Simulation summary

G0W0 with spin-orbit coupling run on BiNbO4 (C2/c) finished: theoretical band gap = 3.7 eV [experiment: BiNbO4 (phase not stated): band gap 3.5 eV]
B3LYP run on LiAl(CN2)2 (Pbcn) finished: theoretical band gap = 5.3 eV
DFT-HSE06 run on Li2CaSi4S4 (P-3m1) finished: theoretical band gap = 1.6 eV
DFT-HSE06 run on LiSi2P3 (Cmc21) finished: theoretical band gap = 2.2 eV
DD-r2SCANH with spin-orbit coupling run on CaGeSeO6 (P-6c2) finished: theoretical band gap = 6.3 eV
DFT-PBEsol run on Bi3Rh3O11 (Pn-3) finished: theoretical band gap = 0.0 eV
DFT-HSE06 run on Sc2S3 (Immm) finished: theoretical band gap = 2.0 eV [experiment: Sc2S3 (Fddd): band gap 2.53 eV (powder, diffuse reflection spectroscopy)]
DFT-r2SCAN run on CoFe2S4 (Imma) finished: theoretical band gap = 0.0 eV
DFT-PBEsol run on Sc2TiNb2In (P4/mmm) finished: theoretical band gap = 0.0 eV
DFT-HSE06 run on FeRhO2(OH)2 (R3m) finished: theoretical band gap = 2.4 eV
DFT-HSE06 run on IrPTe (Pbca) finished: theoretical band gap = 1.5 eV
DFT-HSE06 run on BaGeO3 (P63cm) finished: theoretical band gap = 5.6 eV
DFT-HSE06 run on ZrAuTl (F-43m) finished: theoretical band gap = 0.5 eV
DFT-HSE06 run on Ba4RuO6 (R-3c) finished: theoretical band gap = 1.9 eV
G0W0 with spin-orbit coupling run on LiBTe2 (I-42d) finished: theoretical band gap = 2.1 eV
DFT-HSE06 run on In6MoO12 (R-3) finished: theoretical band gap = 3.7 eV
DFT-HSE06 run on Cs3H2I (P-3m1) finished: theoretical band gap = 3.6 eV
DFT-HSE06 run on ordered GaAs0.75P0.25 (P-43m) finished: theoretical band gap = 1.6 eV [experiment: GaAs0.75P0.25 (alloy, F-43m): band gap 1.72 eV (film, photoluminescence)]
r2SCAN+rVV10 run on Rb2Pt (Pn-3m) finished: theoretical band gap = 1.2 eV
HSE06+D3 run on Li2HgSiTe4 (I-42m) finished: theoretical band gap = 1.7 eV
DD-RSH-CAM with spin-orbit coupling run on ordered InSe0.25S0.75 (R3m) finished: theoretical band gap = 1.9 eV
DFT-HSE06 run on Zr2PdPtSn2 (P-4m2) finished: theoretical band gap = 0.8 eV
r2SCAN+rVV10 run on Ca2(O2)Cl2 (C2/m) finished: theoretical band gap = 3.4 eV
r2SCANh run on La2Ti3O9 (C2/m) finished: theoretical band gap = 3.3 eV